Boltzmann equation in the hybrid HSE06 predicts that orthorhombic germanium(II) oxide (GeO) [No. 19] has a ratio of coherences' conductivity κC to total lattice thermal conductivity at room temperature (Boltzmann equation, HSE06) of 8.87 %, a ratio of κL along the most conductive direction to that along the least conductive at room temperature (Boltzmann transport, HSE06) of 1.07, a κL along the lowest-κL direction (HSE06, 300 K) of 2.67 W/m·K, a mean ratio of phonon linewidth to phonon frequency at room temperature from the Boltzmann equation with HSE06 force constants of 2.73 % and an average κL at room temperature (HSE06, BTE) of 2.75 W/m·K.
Boltzmann equation in the hybrid HSE06 gives cubic CuCo4InS8 [No. 216] a ratio of coherences' conductivity κC to total lattice thermal conductivity at room temperature (Boltzmann equation, HSE06) of 1.59 %, a ratio of κL along the most conductive direction to that along the least conductive at room temperature (Boltzmann transport, HSE06) of 1.00, a lowest directional lattice thermal conductivity at room temperature from the Boltzmann transport equation with HSE06 of 14.27 W/m·K, an average frequency-normalised phonon broadening at room temperature at the HSE06 level of 0.7 % and a directionally averaged HSE06 κL at room temperature of 14.27 W/m·K.
Boltzmann equation in the hybrid HSE06 predicts that monoclinic AgCdGaTe3 [No. 8] has a ratio of coherences' conductivity κC to total lattice thermal conductivity at room temperature (Boltzmann equation, HSE06) of 3.00 %, a ratio of κL along the most conductive direction to that along the least conductive at room temperature (Boltzmann transport, HSE06) of 1.15, a lowest directional lattice thermal conductivity at room temperature from the Boltzmann transport equation with HSE06 of 2.13 W/m·K, a mean ratio of phonon linewidth to phonon frequency at room temperature from the Boltzmann equation with HSE06 force constants of 2.90 % and a directionally averaged HSE06 κL at room temperature of 2.3 W/m·K.
Boltzmann equation in the hybrid HSE06 predicts that triclinic Ca2PbSi3O9 [No. 2] has a ratio of coherences' conductivity κC to total lattice thermal conductivity at room temperature (Boltzmann equation, HSE06) of 22.73 %, a ratio of κL along the most conductive direction to that along the least conductive at room temperature (Boltzmann transport, HSE06) of 1.46, a lowest directional lattice thermal conductivity at room temperature from the Boltzmann transport equation with HSE06 of 1.49 W/m·K, an average frequency-normalised phonon broadening at room temperature at the HSE06 level of 2.6 % and a directionally averaged HSE06 κL at room temperature of 1.72 W/m·K.
Boltzmann equation in the hybrid HSE06 predicts that cubic boron monoarsenide has a ratio of coherences' conductivity κC to total lattice thermal conductivity at room temperature (Boltzmann equation, HSE06) of 0.00 %, a ratio of κL along the most conductive direction to that along the least conductive at room temperature (Boltzmann transport, HSE06) of 1.00, a lowest directional lattice thermal conductivity at room temperature from the Boltzmann transport equation with HSE06 of 1572.22 W/m·K, a mean ratio of phonon linewidth to phonon frequency at room temperature from the Boltzmann equation with HSE06 force constants of 0.00 % and a directionally averaged HSE06 κL at room temperature of 1572.22 W/m·K. In the lab, BAs (F-43m) shows a thermal conductivity of 1180 W/(m K) (zincblende, single crystal, 298 K, isotopically pure 11B, highest of many spots, time-domain thermoreflectance).
Boltzmann equation in the hybrid HSE06 gives chalcopyrite lithium aluminum ditelluride a ratio of coherences' conductivity κC to total lattice thermal conductivity at room temperature (Boltzmann equation, HSE06) of 1.26 %, a ratio of κL along the most conductive direction to that along the least conductive at room temperature (Boltzmann transport, HSE06) of 1.33, a κL along the lowest-κL direction (HSE06, 300 K) of 6.65 W/m·K, a mean ratio of phonon linewidth to phonon frequency at room temperature from the Boltzmann equation with HSE06 force constants of 1.25 % and an average κL at room temperature (HSE06, BTE) of 7.38 W/m·K.
Boltzmann equation in the hybrid HSE06 gives monoclinic aluminium niobate a ratio of coherences' conductivity κC to total lattice thermal conductivity at room temperature (Boltzmann equation, HSE06) of 2.37 %, a ratio of κL along the most conductive direction to that along the least conductive at room temperature (Boltzmann transport, HSE06) of 1.45, a lowest directional lattice thermal conductivity at room temperature from the Boltzmann transport equation with HSE06 of 15.04 W/m·K, a mean ratio of phonon linewidth to phonon frequency at room temperature from the Boltzmann equation with HSE06 force constants of 1.32 % and a directionally averaged HSE06 κL at room temperature of 17.39 W/m·K. As measured, it has a thermal conductivity of 2 W/(m K) (polycrystal, 90.6% dense, 298 K, laser flash with DSC heat capacity).
Boltzmann equation in the hybrid HSE06 gives orthorhombic zinc germanium dinitride a ratio of coherences' conductivity κC to total lattice thermal conductivity at room temperature (Boltzmann equation, HSE06) of 0.34 %, a ratio of κL along the most conductive direction to that along the least conductive at room temperature (Boltzmann transport, HSE06) of 1.08, a lowest directional lattice thermal conductivity at room temperature from the Boltzmann transport equation with HSE06 of 62.87 W/m·K, a mean ratio of phonon linewidth to phonon frequency at room temperature from the Boltzmann equation with HSE06 force constants of 0.71 % and a directionally averaged HSE06 κL at room temperature of 64.8 W/m·K.
Boltzmann equation in the hybrid HSE06 predicts that rhombohedral La2MgNiO6 [No. 148] has a ratio of coherences' conductivity κC to total lattice thermal conductivity at room temperature (Boltzmann equation, HSE06) of 13.95 %, a ratio of κL along the most conductive direction to that along the least conductive at room temperature (Boltzmann transport, HSE06) of 1.23, a lowest directional lattice thermal conductivity at room temperature from the Boltzmann transport equation with HSE06 of 2.48 W/m·K, an average frequency-normalised phonon broadening at room temperature at the HSE06 level of 3.0 % and a directionally averaged HSE06 κL at room temperature of 2.67 W/m·K.
Boltzmann equation in the hybrid HSE06 predicts that rhombohedral Ca2Hf7O16 [No. 148] has a ratio of coherences' conductivity κC to total lattice thermal conductivity at room temperature (Boltzmann equation, HSE06) of 14.39 %, a ratio of κL along the most conductive direction to that along the least conductive at room temperature (Boltzmann transport, HSE06) of 1.05, a lowest directional lattice thermal conductivity at room temperature from the Boltzmann transport equation with HSE06 of 4.27 W/m·K, a mean ratio of phonon linewidth to phonon frequency at room temperature from the Boltzmann equation with HSE06 force constants of 2.82 %, an average κL at room temperature (HSE06, BTE) of 4.42 W/m·K and a κl,avg (HSE06, T = 300 K, grain size 20 nm) of 2.08 W/m·K.
Boltzmann equation in the hybrid HSE06 gives LiNbO2 [P63/mmc] a ratio of coherences' conductivity κC to total lattice thermal conductivity at room temperature (Boltzmann equation, HSE06) of 1.14 %, a lattice thermal conductivity anisotropy κ_max/κ_min at room temperature (HSE06) of 5.15, a κL along the lowest-κL direction (HSE06, 300 K) of 4.68 W/m·K, an average frequency-normalised phonon broadening at room temperature at the HSE06 level of 1.8 % and an average κL at room temperature (HSE06, BTE) of 17.62 W/m·K.
Boltzmann equation in the hybrid HSE06 gives HgBeS2 [I-42d] a ratio of coherences' conductivity κC to total lattice thermal conductivity at room temperature (Boltzmann equation, HSE06) of 6.90 %, a lattice thermal conductivity anisotropy κ_max/κ_min at room temperature (HSE06) of 1.23, a κL along the lowest-κL direction (HSE06, 300 K) of 2.34 W/m·K, an average frequency-normalised phonon broadening at room temperature at the HSE06 level of 2.7 % and an average κL at room temperature (HSE06, BTE) of 2.70 W/m·K.